Calculated properties

Compound; Space group; System; experiment; Method; Remark; Result
OZn; R3m; under biaxial strain of -1% in the (10-10) plane; unstrained OZn (P63mc): band gap = 3.44 eV (0 K, direct); mBJ; -; calculated direct gap Eg,dir 2.552 eV
TaS2; P21/c; -; TaS2 (phase not stated): formation enthalpy = -354 kJ/mol (298.15 K); MS0; -; E_f -0.88 eV per atom
Ge2Hf2Mo; P4/mbm; -; -; SG4; -; electronic density of states near the Fermi level (within about 0.2 eV) 0.283 states/eV per atom
MgZn2Cl6; C2/m; -; -; r2SCAN+rVV10; -; E_f -1.68 eV per atom
CuIn3La3Pt2; P-62m; -; -; GGA-PBEsol; -; lowest Γ-point phonon frequency excluding acoustic modes (imaginary reported as negative) 72.08 cm⁻¹
Ni2PtSi; Pmma; -; -; r²SCAN; doubtful: the cell's symmetry or starting geometry may have kept it from a lower structure; E_f -0.37 eV per atom
NbO4Sc; I4_1/a; -; NbO4Sc (monoclinic wolframite-type, P2/c): band gap = 4.8 eV (powder, UV-vis diffuse reflectance); GW (G0W0@r2SCAN); -; calculated direct gap Eg,dir 5.299 eV
ordered LaP0.5As0.5; P4/mmm; -; -; PET-OMat-S (machine-learned potential); -; atomic volume 28.7 Å^3/atom
C2H5F6N2Bi; P21/c; -; -; LDA; -; atomic volume 10.2 Å^3/atom
S4SnTi; P2/m; -; -; r2SCAN+rVV10; -; atomic volume 21.4 Å^3/atom
TiFe2Ga; Fm-3m; -0.75% biaxial strain in the (001) plane; -; GGA-PBEsol; -; net magnetization 0.22 μB per atom
BeCdO4Sn; P-42_1m; -; -; MACE-MPA-0 (machine-learned potential); -; "highest Γ-point phonon frequency of the simulation cell 880.1 cm⁻¹; energy difference ΔE with respect to the I-4 ordered configuration 141.1 meV atom⁻¹"